Within TM, Rh substituting for Ni (RhNi) (next to 7 Al, 1 Cu and 6 Ni) in Ni6CuAl5 (C2/m, no. 12) (1 in every 12 substituted) (remark: doubtful: it includes the strain energy of another functional's geometry) is found to have an energy of substitution of -0.6 eV. Within DFT (r2SCAN), Sn substituting for Mg (SnMg) (next to 3 Ga, 2 Mg and 3 Zn) in Mg10Zn3Ga3 (P-62m, no. 189) (1 in every 20 substituted) is found to have a cell parameter a of 7.990 Å, a c-axis length of 5.696 Å, an average distance from the dopant site to its 8 nearest neighbors of 2.879 Å and a relative change in volume per atom of 0.863 %. Within vdW-DF, sodium ozonide(010) (Imm2, no. 44) (film thickness 13.5 Å) is found to have a vacuum work function of 5.4 eV. Within r²SCAN+SOC, PtPd3(100) (I4/mmm, no. 139) (film thickness 3.9 Å) is found to have a density of states N(E) averaged over approximately EF ± 0.2 eV of 1.740 states/eV per atom. Within DFT (PBEsol), Co2Cu5(11-20) (R-3m, no. 166) (film thickness 6.2 Å) is found to have a net spin moment of 0.5 μB/atom. Within DFT (r2SCAN), chalcopyrite silver aluminium diselenide is found to have a cell volume per atom of 25 Å³/atom. Experimentally, it has a volume of 23.83 Å³/atom (diffraction). CdHg4Se2S3 (C2, no. 5) was studied in Stillinger-Weber (force field), where its bulk modulus equals 61 GPa. MnNi6Sb (P-6m2) was studied in DFT (r2SCAN) (remark: not the ground state; doubtful), where its ΔEf equals -0.1 eV/atom. KTlCl2(110) (Fm-3m, no. 225) (film thickness 8.0 Å) was studied in WC, where its ionization potential (IP) equals 5.6 eV. A neutral Zn interstitial in CaPt2ZnSi (P4/nmm) (30-atom cell) was studied in SOGGA, where its density of states N(E) averaged over approximately EF ± 0.4 eV equals 0.410 states/eV per atom. A 2D sheet of AuCoF6 was studied in DFT (r2SCAN), where its ionization potential (IP) equals 8.7 eV. Within DFT (r2SCAN), In substituting for Ta in 1T-TaS2 (P-3m1) (1 in 9) (remark: doubtful: it includes the strain energy of another functional's geometry) is found to have an energy of substitution of 2.3 eV. A neutral Pb-on-P antisite defect (PbP) in PbGeP2O8 (C2/c, no. 15) (simulation box of 48 atoms) was studied in DFT (PBEsol), where its total spin moment per cell equals 1 Bohr magnetons and its maximum local spin moment equals 0.309 Bohr magnetons. MnFe6Ni7 (P4/mmm, no. 123) was studied in PBEsol+DMFT, where its maximum long-time d-shell magnetic moment in the paramagnetic phase equals 2.355 Bohr magnetons and its largest instantaneous d-shell magnetic moment equals 2.882 Bohr magnetons. A neutral missing Si atom (VSi) in Ti2NbSi2 (P4/mbm, no. 127) (simulation box of 30 atoms) was studied in DFT (r2SCAN), where its average displacement of first-nearest-neighbor atoms away from the defect site equals 0.000 Å and its largest atomic shift in the host crystal equals 0.048 Å. Within AM05, a sheet of NiTa2S6 is found to have a vacuum work function of 5.5 eV. Co3Pt2Al (P4/mmm) was studied in MACE-MPA-0 (machine-learned potential), where its frequency of the lowest Γ-point optical mode (negative values denote imaginary frequencies) equals 70.53 cm^-1. Within CHGNet 0.3.0 (machine-learned potential), PbMn2O6 (P-31m, no. 162) (remark: not the ground state) is found to have a frequency of the lowest Γ-point optical mode (negative values denote imaginary frequencies) of 131.1 cm^-1. Within hybrid DFT (HSE06), LaInOSe2(100) (P4/nmm, no. 129) (film thickness 8.2 Å) is found to have an ionization potential (IP) of 5.2 eV. Within hybrid DFT (HSE06), Sr substituting for La (SrLa) in Na2LaBiTe4 (P2/m, no. 10) (1 in every 4 substituted) (remark: doubtful: it includes the strain energy of another functional's geometry) is found to have an energy of substitution of 1.9 eV. The (001) surface of Sc6MnGa5 (Immm) (13.9 Å film) was studied in SevenNet-l3i5 (machine-learned potential), where its surface energy σ equals 0.8 J m-2. Within HSEsol+SOC, Na2AgSbCl6 (R3) is found to have a calculated widest DOS gap near the Fermi level EF of 2.899 eV and a calculated electronic gap between occupied and empty levels of 2.899 eV. The (100) surface of Y2HfGa2 (P4/mbm) (18.2 Å film) was studied in PET-OMAD-S (machine-learned potential), where its surface energy σ equals 1.5 J m-2. Within DFT (PBEsol), a neutral Hf-on-Ir antisite defect (HfIr) in Hf2IrAl3 (R-3m, no. 166) (24-atom supercell, referenced to the pure elements) is found to have an E_form of 2.8 eV. Within rVV10, Li substituting for Ti (LiTi) in titanium trisulphide (P2_1/m, no. 11) (1 in every 8 substituted) is found to have a calculated electronic gap between occupied and empty levels of 0.000 eV. Within DFT-LDA, a neutral missing Y atom (VY) in YZrSb (I4/mmm, no. 139) (simulation box of 30 atoms) is found to have a density of states N(E) averaged over approximately EF ± 0.4 eV of 0.946 states/eV per atom. Within DFT-LDA, Pt substituting for Pd (PtPd) (4-fold site) in dipalladium silicide (P31m, no. 157) (1 in every 18 substituted) (remark: doubtful: it includes the strain energy of another functional's geometry) is found to have an energy of substitution of 0.0 eV. The (110) surface of Sc2IrCo (Fm-3m) (11.1 Å film) was studied in PET-OMat-S (machine-learned potential), where its surface energy σ equals 1.7 J m-2. InGa3Al2N6(10-10) (P31m, no. 157) (film thickness 4.8 Å) was studied in hybrid DFT (HSE06), where its surface energy σ equals 2.2 J m-2. Within DFT (r2SCAN), HfAg3(100) (P4/nmm, no. 129) (film thickness 9.6 Å) is found to have a density of states N(E) averaged over approximately EF ± 0.2 eV of 0.415 states/eV per atom. Pb substituting for In (PbIn) in ScIn2Hf4N7 (C2/m, no. 12) (1 in every 4 substituted) was studied in r²SCAN+SOC, where its density of states N(E) averaged over approximately EF ± 0.4 eV equals 0.178 states/eV per atom. Within hybrid DFT (HSE06), a neutral missing Zr atom (VZr) in ZrNbNiP (P2_1/m, no. 11) (32-atom supercell, referenced to the pure elements) (remark: doubtful: it includes the strain energy of another functional's geometry) is found to have an E_form of 4.4 eV.